Simulation summary

crystal & symmetry & system & lab value & functional & remark & result \\
\hline
YPb2TaO6 & P4/mmm & at 12 GPa & - & CHGNet 0.3.0 (machine-learned potential) & - & average volume per atom 14.2 A^3/atom \\
MnS & R-3m & +2.4% biaxial strain in the (0001) plane & unstrained MnS (α, Fm-3m): ordered moment = 5 μB (for Mn, 4.2 K) & DFT-LDA & - & maximum atom-resolved spin moment 3.978 μ_B; direction-averaged hole mass mh (harmonic mean) 0.260 m_0 \\
Mo4S3 & R-3m & - & - & r2SCAN+rVV10 & - & DOS within ~0.2 eV of EF 0.660 states/eV per atom \\
ordered ZnIn0.5Ga0.5AlO4 & Pm & - & - & GGA-PBE & - & average electron effective mass 0.25 m_0 \\
CoAgCu2 & Pmm2 & +0.8% uniaxial strain along [001] & - & GGA-PBEsol & doubtful & applied uniaxial stress (σ > 0 for tension) 1.049 GPa \\
ordered Cd0.2Zn0.8S & P3m1 & -2% biaxial strain in the (0001) plane & - & Stillinger-Weber (force field) & - & strain-induced change in total energy 5.781 meV per atom; mean in-plane stress σ∥ (positive = tensile) -2.187 GPa \\
CoCu & P-6m2 & +1% uniaxial strain along [11-20] & - & RPBE & - & DOS within ~0.2 eV of EF 0.932 states/eV per atom; average Fermi velocity 3.366 10⁵ m/s; degree of spin polarisation around EF -64.95 %; maximum atom-resolved spin moment 1.671 μ_B; strain-induced change in total energy 0.615 meV per atom; applied uniaxial stress (σ > 0 for tension) 1.583 GPa \\
Hf2SSe2Te & - & sheet & - & GGA-PBE & - & mean distance to the closest neighbouring atom 2.653 Å; height difference Δz between the highest and lowest atoms 3.462 Å; lattice constant a 3.787 Å; cell parameter along the b axis 6.553 Å; ⟨dNN⟩ (Hf site, 6-fold coordination) 2.709 Å \\
stannite Cu2HgSnSe4 & I-42m & +4.5% shear strain between [100] and [001] & - & PET-MAD-S 1.6 (machine-learned potential) & - & strain-induced change in total energy 3.991 meV per atom; tangential stress 1.222 GPa \\
RbFePBr & Cc & +3% uniaxial strain along [001] & - & GGA-PBEsol & doubtful & DOS within ~0.2 eV of EF 0.662 states/eV per atom; strain-induced change in total energy 5.862 meV per atom; applied uniaxial stress (σ > 0 for tension) 2.345 GPa \\
VFeCoGe & F-43m & -2.25% uniaxial strain along [111] & - & GGA-PBEsol & - & DOS within ~0.2 eV of EF 0.530 states/eV per atom; average Fermi velocity 1.866 10⁵ m/s; degree of spin polarisation around EF 78.09 %; maximum atom-resolved spin moment 1.095 μ_B \\
WNb6 & Fmmm & - & - & GGA-PBE & - & DOS within ~0.2 eV of EF 1.157 states/eV per atom \\
Ni2Al5 & R-3m & -0.8% biaxial strain in the (0001) plane & - & GGA-PBE & - & DOS within ~0.2 eV of EF 0.375 states/eV per atom \\
cadmium chloride (CdCl2) & R-3m & +2% biaxial strain in the (0001) plane & - & PBE+D3(BJ) & - & (0001) out-of-plane strain -2.047 % \\
Hf2WMoN4 & C2/m & - & - & PET-OMat-S (machine-learned potential) & - & wavenumber of the lowest-lying optical phonon at the Brillouin zone centre (negative if imaginary) -154.8 cm^-1 \\
beta-cobalt & - & - & volume = 11.13 Å³/atom (diffraction) & GGA-PBE & - & average volume per atom 11.0 A^3/atom \\
α-lead(II) oxide & P4/nmm & -1.5% biaxial strain in the (001) plane, other dimensions held & unstrained PbO (P4/nmm): smallest direct gap = 2.84 eV (300 K, optical absorption) & HSE06 hybrid DFT & - & calculated smallest valence-to-conduction band gap at the same k-point 3.129 eV \\
ordered W0.5Mo0.5N & C2/m & - & - & MACE-MPA-0 (machine-learned potential) & - & average volume per atom 9.9 A^3/atom \\
zinc-blende gallium arsenide & - & -1.6% biaxial strain in the (001) plane & unstrained GaAs (F-43m): highest zone-centre phonon = 267.5 cm⁻¹ (zone-centre TO phonon) & PET-OMat-S (machine-learned potential) & without LO-TO splitting & highest-frequency Γ mode without LO–TO splitting 259 cm^-1 \\
tetragonal BaNi2As2 & I4/mmm & at 4 GPa & - & MACE-MPA-0 (machine-learned potential) & - & average volume per atom 19.1 A^3/atom \\
Ag3Cu3Sn2 & Pm & - & - & r2SCAN meta-GGA & - & formation enthalpy 0.08 eV atom⁻¹ \\
Si5C3 & P-43m & +1.5% biaxial strain in the (001) plane & - & GGA-PBEsol & - & calculated band gap Eg 0.00 eV \\
ordered Hf0.25Ti0.25Zr0.5Te2 & - & 2D form & - & GGA-PBEsol & doubtful: it includes the strain energy of another functional's geometry & formation enthalpy -0.76 eV atom⁻¹ \\
anti-Ruddlesden–Popper Ca4Bi2O & - & - & - & GGA-PBEsol & - & calculated smallest valence-to-conduction band gap at the same k-point 1.059 eV \\